Calculated properties

HfZr₃S₆Se₂ (P2/m), Te_Se defect, Te doping level: 25%
functional: r2SCAN+D3(BJ)
lattice parameter a: 6.411 Å
unit-cell parameter b: 3.708 Å
lattice parameter c: 12.09 Å
average distance from the dopant site to its 3 nearest neighbors: 2.868 Å
change in cell volume per atom: 2.272 %

Fr₃Bi (1 1 0) surface (Fm3̄m), film thickness 6.6 Å
functional: DFT-r2SCAN
specific surface energy: 0.12 J m⁻²

CmAs (Fm-3m), (001) surface, 14.5 Å film
functional: HISS
remark: doubtful: it includes the strain energy of another functional's geometry
specific surface energy: 0.66 J m⁻²

IrNi (R3̄m)
functional: DFT (LDA)
near-Fermi-level density of states (DOS, window half-width ≈ 0.4 eV): 1.554 states/eV per atom

Bi2Sb4STe8 (Cm), sheet, 2 layers
functional: r2SCAN+D3(BJ)
cleaving energy: 0.31 J m⁻²

Y₇Ni₂Se₂ (Imm2)
functional: DFT-r2SCAN
near-Fermi-level density of states (DOS, window half-width ≈ 0.4 eV): 0.807 states/eV per atom

SmMnSi (1 0 0) surface (P4/nmm), film thickness 5.9 Å
functional: PBEsol+SOC
work function: 2.96 eV

wurtzite BeO (P63mc), Ge substituting for Be, 1 in 36
functional: AM05
computed max. energy gap near E_F: 3.570 eV
computed E_gap (HOMO-LUMO): 3.570 eV
lab value: undoped BeO (wurtzite, P63mc): band gap = 10.6 eV